Simulation summary

At the r2SCAN meta-GGA level, MAX-phase Ti$_{2}$CGe (-1.5% uniaxial deformation along [0001]) shows a density of states within about 0.2 eV of the Fermi level of 0.390 states/eV per atom, an energy relative to the unstrained cell of 2.585 meV/atom and a uniaxial stress, positive in tension of -4.165 GPa.

At the DFT (PBEsol) level, beta-tin ((001) in-plane biaxial strain of +1.5%) shows a density of states within about 0.2 eV of the Fermi level of 0.481 states/eV per atom, a mean Fermi velocity of 12.78 10⁵ m/s, a Drude plasma energy (mean over directions) of 9.147 eV, a Drude plasma energy (in the basal plane) of 9.417 eV, a Drude plasma energy (along c) of 8.583 eV and a resistivity times mean free path, ρλ (mean over directions) of 8.155 10⁻¹⁶ Ω m².

At the WC level, purple plague (AuAl2) [Fm-3m] (-1% biaxial strain in the (001) plane) shows a density of states within about 0.2 eV of the Fermi level of 0.303 states/eV per atom and a mean Fermi velocity of 10.78 10⁵ m/s.

According to r2SCAN meta-GGA, AlB2-type hafnium diboride [#191] (uniaxial [0001] strain of -2.4%, laterally clamped) has a density of states within about 0.2 eV of the Fermi level of 0.100 states/eV per atom, a Drude plasma energy (mean over directions) of 4.823 eV, a Drude plasma energy (in the basal plane) of 4.939 eV, a Drude plasma energy (along c) of 4.583 eV, a resistivity times mean free path, ρλ (mean over directions) of 21.98 10⁻¹⁶ Ω m² and a resistivity times mean free path, ρλ (in the basal plane) of 20.79 10⁻¹⁶ Ω m².

At the DFT (PBE) level, hexagonal tungsten carbide [#187] ((0001) in-plane biaxial strain of +2%) shows a density of states within about 0.2 eV of the Fermi level of 0.163 states/eV per atom, a mean Fermi velocity of 4.936 10⁵ m/s, a Drude plasma energy (mean over directions) of 3.187 eV, a Drude plasma energy (in the basal plane) of 3.380 eV, a Drude plasma energy (along c) of 2.761 eV and a resistivity times mean free path, ρλ (mean over directions) of 25.26 10⁻¹⁶ Ω m².

According to DFT (PBEsol), Cu2 La1 Si2 [#139] has a density of states within about 0.2 eV of the Fermi level of 0.279 states/eV per atom, a Drude plasma energy (mean over directions) of 4.905 eV, a Drude plasma energy (in the basal plane) of 4.903 eV, a Drude plasma energy (along c) of 4.911 eV, a resistivity times mean free path, ρλ (mean over directions) of 15.50 10⁻¹⁶ Ω m² and a resistivity times mean free path, ρλ (in the basal plane) of 16.14 10⁻¹⁶ Ω m².

According to DFT (PBE), C1 Mo1 V1 [#119] has a density of states within about 0.2 eV of the Fermi level of 0.749 states/eV per atom.

According to WC, tetragonal diplatinum silicide (shear strain of +1.12% between the [100] and [001] directions) has a density of states within about 0.2 eV of the Fermi level of 0.249 states/eV per atom and a mean Fermi velocity of 10.52 10⁵ m/s.

At the WC level, NaCl-type scandium arsenide ((001) in-plane biaxial strain of +2.4%) shows a density of states within about 0.2 eV of the Fermi level of 0.138 states/eV per atom, a Drude plasma energy (mean over directions) of 2.921 eV, a Drude plasma energy (in the basal plane) of 2.857 eV, a Drude plasma energy (along c) of 3.046 eV, a resistivity times mean free path, ρλ (mean over directions) of 41.17 10⁻¹⁶ Ω m² and a resistivity times mean free path, ρλ (in the basal plane) of 42.78 10⁻¹⁶ Ω m².

At the r2SCAN meta-GGA level, AgAl6 [R-3] shows a density of states within about 0.2 eV of the Fermi level of 0.342 states/eV per atom.

According to DFT (PBEsol), iridium (Ir) (shear strain of +5.4% between the [001] and [110] directions) has a density of states within about 0.2 eV of the Fermi level of 0.912 states/eV per atom, a mean Fermi velocity of 7.814 10⁵ m/s, a Drude plasma energy (mean over directions) of 10.77 eV, a resistivity times mean free path, ρλ (mean over directions) of 3.648 10⁻¹⁶ Ω m², an energy relative to the unstrained cell of 37.46 meV/atom and a shear stress of 15.77 GPa. In the lab, Ir (Fm-3m) shows a product of resistivity and mean free path of 3.8 10⁻¹⁶ Ω m² (film, 295 K, by Fuchs' model, Fuchs-Sondheimer fit of resistivity against thickness).

According to DFT (PBEsol), Li2PdGa [F-43m] has a density of states within about 0.2 eV of the Fermi level of 0.357 states/eV per atom, a mean Fermi velocity of 8.648 10⁵ m/s, a shear modulus (Hill average) of 31.68 GPa, a Young's modulus (Hill average) of 83.57 GPa, an elastic constant C11 of 93.84 GPa and an elastic constant C12 of 68.54 GPa.

At the DFT (PBE) level, Mo1 N2 V1 [#44] shows a density of states within about 0.2 eV of the Fermi level of 0.493 states/eV per atom and a mean Fermi velocity of 3.897 10⁵ m/s.

At the DFT (PBE) level, N2 Ta1 V1 [#25] shows a density of states within about 0.2 eV of the Fermi level of 0.093 states/eV per atom.

According to r2SCAN meta-GGA, Ga2 Hg1 [#225] has a density of states within about 0.2 eV of the Fermi level of 0.341 states/eV per atom.

According to PW91, VWC [Pmn21] has a density of states within about 0.2 eV of the Fermi level of 0.517 states/eV per atom.